alpha-ZrNI; DFT (r2SCAN); calculated Kane energy E_P of the lowest direct interband transition 0.54 eV; calculated optical absorption edge minus bandgap 0.30 eV
KAu2Zn3 in P6/mmm, No. 191; DFT-LDA; magnetization M 0.00 μ_B/atom
Zn2F5 in Cmmm, No. 65, wavelength: 633, thickness: 10; DFT (PBEsol); b* component in CIE L*a*b* color space 21; chroma √(a*² + b*²) 21; solar absorptivity of a planar surface 52 %; visible light transmission (VLT) at 10 nm film thickness 95 %; hyperbolic bandwidth 1.08 eV; variation of reflectance R with polarisation at 633 nm 77 points
Y2Zn17 in R-3m, No. 166; DFT (PBEsol); mean linear thermal expansion coefficient at 300 K (full QHA, PBEsol) 21.0 ppm/°C; PBEsol percentage of the other modes' thermal expansion cancelled at 300 K by phonons that stiffen on expansion 0.0 %
Cs2GeSe4 in C2/m, No. 12; r2SCAN+rVV10; min. optical phonon freq. (Γ point) 27 cm⁻¹; highest phonon frequency at Γ with the non-analytical term correction 343 cm⁻¹
NbS2Cl2 in Cmce, No. 64, temperature: 300; Boltzmann equation in r2SCAN+rVV10; lattice thermal conductivity (κ_xx + κ_yy + κ_zz)/3 at 300 K (r2SCAN, BTE) 6.97 W/mK; lattice contribution to the thermal conductivity along the least conducting axis at 300 K, calculated by solving the BTE with the r²SCAN functional 1.38 W/mK; κ_L,max/κ_L,min (r2SCAN+vdW, 300 K) 8.5; average frequency-normalised phonon broadening at 300 K from r2SCAN including dispersion interactions 1.0 %; relative coherence contribution to the lattice thermal conductivity at 300 K (BTE, r2SCAN) 2 %
wurtzite-stannite Cu2ZnSnS4; r2SCAN+rVV10 with independent particles and HSE06's gap, where absorption reaches 1 per μm; optical absorption edge taken at α = 1 μm⁻¹ 1.32 eV
Ba2NBr in R-3m, No. 166; r2SCAN+rVV10; heat of formation -1.50 eV per atom
YbCuSi in P63/mmc, No. 194; DFT (r2SCAN); mass density 7.84 g cm⁻³; energy relative to competing phases -35 meV per atom; atomization energy per atom 4.10 eV per atom; DOS(E_F) 1.58 per eV per atom
SrSn in Cmcm, No. 63; r2SCAN+rVV10; magnetization M 0.00 μ_B/atom
LiMg2AlS4 in I-4, No. 82; DFT (r2SCAN); mass density 2.07 g cm⁻³
SrHgO2 in R-3m, No. 166; DFT (r2SCAN); ε(0) 6.9
Na5SnSb4 in P4/m; r2SCAN+rVV10; V/N 25.4 A^3/atom
PbNbSe2 in P-6m2, No. 187; r2SCAN, from the optical spectrum; conduction-electron plasma energy 4.20 eV
Na2AgNbSe4 in C2, No. 5; r2SCAN+rVV10; heat of formation -0.90 eV per atom
Li6Mg3N4 in P3m1, No. 156; hybrid DFT (HSE06); calculated bandgap energy 2.10 eV
Pd2Te4Se3 in P3m1, No. 156; r2SCAN+rVV10; V/N 24.4 A^3/atom
CaCl2 in I-42d, No. 122; hybrid DFT (HSE06); calculated bandgap energy 6.37 eV; vs lab value: CaCl2 (Pnnm): band gap = 10.5 eV (single crystal, XPS and quantum yield)
MoSe2 in R3m; HSE06+D3; heat of formation -0.76 eV per atom; vs lab value: MoSe2 (P63/mmc): formation enthalpy = -234.2 kJ/mol (powder, 298.15 K, fluorine-combustion calorimetry)
AlBr2F in Immm, No. 71; hybrid DFT (HSE06); calculated smallest direct band-gap energy E_g,dir 4.82 eV
YPTe in Pnma, No. 62; hybrid DFT (HSE06); calculated bandgap energy 0.46 eV
famatinite Cu3SbS4; hybrid DFT (HSE06); calculated smallest direct band-gap energy E_g,dir 0.42 eV; vs lab value: band gap = 0.74 eV (famatinite, 298 K)
NaCdPO4 in Pnma; r2SCAN+rVV10 (remark: without LO-TO splitting); highest Γ-point phonon frequency 1114 cm⁻¹
NaReO4 in I-42m, No. 121; DFT (r2SCAN); V/N 15.0 A^3/atom
Ca2Pd2Ag in Immm; phonons alone in r2SCAN, at 300 K; electron MFP at 300 K from r²SCAN 25.2 nm
Li5Cu3Co2O10 in C2/m, No. 12; r2SCAN+U; magnetization M 0.00 μ_B/atom
Cs2CN2HCl in Pnma; a learned potential, harmonic, on a structure that the potential relaxed and DFT didn't; wavenumber of the lowest-lying q = 0 optical phonon computed with an ML potential (negative for an unstable mode) 7 cm⁻¹; maximum phonon frequency at Γ from a machine-learned interatomic potential (no NAC) 3445 cm⁻¹; phonon ω_min over cell-doubling q (ML potential, < 0 if imaginary) 8 cm⁻¹; most negative phonon frequency (MLIP, 0 if no imaginary modes) 0 cm⁻¹; highest phonon frequency from a machine-learned interatomic potential 3446 cm⁻¹; ⟨ω_ph⟩ (ML potential) 515 cm⁻¹
RbPb2IO6 in R3, No. 146; DFT (r2SCAN); optical dielectric constant 4.97
Cu3Al in P63/mmc, No. 194; phonons alone in PBEsol, at 300 K; electron mean free path at 300 K 19.9 nm
Hf2Zr3S3 in P-6m2, No. 187; anisotropic Eliashberg theory in PBEsol; superconducting critical temperature T_c (anisotropic Migdal–Eliashberg) 0.6 K
KBr3 in Pbca, No. 61; r2SCAN+rVV10; magnetization M 0.00 μ_B/atom
Mn4Se3S in R-3m; r2SCAN+rVV10; magnetization M 0.00 μ_B/atom